MACE-MPA-0 (machine-learned potential) gives hexagonal Zr$_{3}$CoPtNiAl$_{3}$ [P$\bar{6}$, No. 174] a B$_{0}$ of 138 GPa.

EAM (force field) gives cubic Co$_{5}$Al$_{3}$ [Im$\bar{3}$m, No. 229] a B$_{0}$ of 158 GPa.

DFT (LDA) gives cubic NbRuAs [F$\bar{4}$3m, No. 216] a B$_{0}$ of 212 GPa.

DFT-r2SCAN gives monoclinic Cd$_{2}$Sb$_{2}$O$_{7}$ [C2/m, No. 12] a B$_{0}$ of 89 GPa.

GFN1-xTB (tight binding) gives trigonal TlGa$_{2}$Al$_{3}$As$_{6}$ [P3m1, No. 156] a B$_{0}$ of 53 GPa.

Stillinger-Weber (force field) predicts that triclinic ordered ZnS$_{0.6}$Te$_{0.2}$Se$_{0.2}$ [P1, No. 1] has a B$_{0}$ of 82 GPa.

SevenNet-l3i5 (machine-learned potential) gives V3Re2WP6 [P-31m] a B$_{0}$ of 212 GPa.

MACE-MPA-0+D3(BJ) (machine-learned potential) gives monoclinic Ba$_{2}$BiNbO$_{6}$ [C2/m, No. 12] a B$_{0}$ of 130 GPa.

DFT-PBEsol gives tetragonal GdPt$_{5}$Al$_{2}$ [I4/mmm, No. 139] a B$_{0}$ of 193 GPa.

HSE12s gives BaSrAl4S4Se4 [C222] a B$_{0}$ of 34 GPa.

PET-MAD-S 1.6 (machine-learned potential) gives KScCdF6 [P312] a B$_{0}$ of 36 GPa.

DFT-PBEsol gives monoclinic YBi$_{3}$O$_{2}$S$_{4}$ [Cm, No. 8] a B$_{0}$ of 76 GPa.

DFT-PBEsol gives Mn2FeSi [Pmmm] (remark: doubtful) a B$_{0}$ of 238 GPa.

DFT-PBEsol gives Hf2WCu [P4/mmm] a B$_{0}$ of 155 GPa.

DFT-PBEsol predicts that BaSrC4 [P-1] has a B$_{0}$ of 46 GPa.

DFT-PBEsol gives tetragonal ordered Ba$_{0.25}$Ca$_{0.75}$O [P4/mmm, No. 123] a B$_{0}$ of 96 GPa.

MACE-MPA-0 (machine-learned potential) gives Cu2ZnSnSeSTe2 [Cm] a B$_{0}$ of 49 GPa.

PET-OMAD-S (machine-learned potential) predicts that calcite-type MgCO$_{3}$ has a B$_{0}$ of 110 GPa. In the lab, MgCO3 (R-3c) shows a bulk modulus of 114 GPa (Voigt-Reuss-Hill average of ultrasonic constants).

PET-OMat-S (machine-learned potential) predicts that tetragonal RbLiTe [P4/nmm, No. 129] has a B$_{0}$ of 18 GPa.

DFT-PBEsol gives TiNb5Fe4Pd2 [I4/mmm] a B$_{0}$ of 220 GPa.

DFT-PBEsol predicts that Nb2Mo3Si [Cmmm] has a B$_{0}$ of 231 GPa.

DFT (LDA) gives tetragonal BaCu$_{2}$SiS$_{4}$ [I$\bar{4}$2m, No. 121] a B$_{0}$ of 74 GPa.

PET-OMAD-S (machine-learned potential) predicts that triclinic AuInSe$_{2}$ [P1, No. 1] has a B$_{0}$ of 27 GPa.

MACE-MPA-0 (machine-learned potential) predicts that trigonal Li$_{3}$Lu$_{2}$ScSe$_{6}$ [P$\bar{3}$1m, No. 162] has a B$_{0}$ of 43 GPa.

PET-OMat-S (machine-learned potential) predicts that monoclinic Ba$_{2}$Sr$_{4}$Se$_{3}$Te$_{3}$ [C2/m, No. 12] has a B$_{0}$ of 34 GPa.

SevenNet-l3i5+D3(BJ) (machine-learned potential) predicts that CsRb3Te2 [P-4m2] has a B$_{0}$ of 12 GPa.

DFT-PBEsol predicts that tetragonal ordered LiI$_{0.25}$Cl$_{0.25}$Br$_{0.5}$ [I$\bar{4}$, No. 82] has a B$_{0}$ of 21 GPa.

PET-MAD-S 1.6 (machine-learned potential) gives rhombohedral ZnAlPS [R3m, No. 160] a B$_{0}$ of 76 GPa.

PET-OMAD-S (machine-learned potential) predicts that monoclinic Li$_{2}$YSbTe$_{2}$Se$_{2}$ [P2/m, No. 10] has a B$_{0}$ of 35 GPa.

MACE-MPA-0 (machine-learned potential) gives monoclinic InScAlN$_{3}$ [C2/m, No. 12] a B$_{0}$ of 197 GPa.

DFT-PBEsol gives orthorhombic Y$_{4}$BiAsO$_{4}$ [Cmmm, No. 65] a B$_{0}$ of 79 GPa.

DFT-PBEsol gives trigonal Y$_{3}$AuZn$_{2}$ [P$\bar{3}$m1, No. 164] a B$_{0}$ of 77 GPa.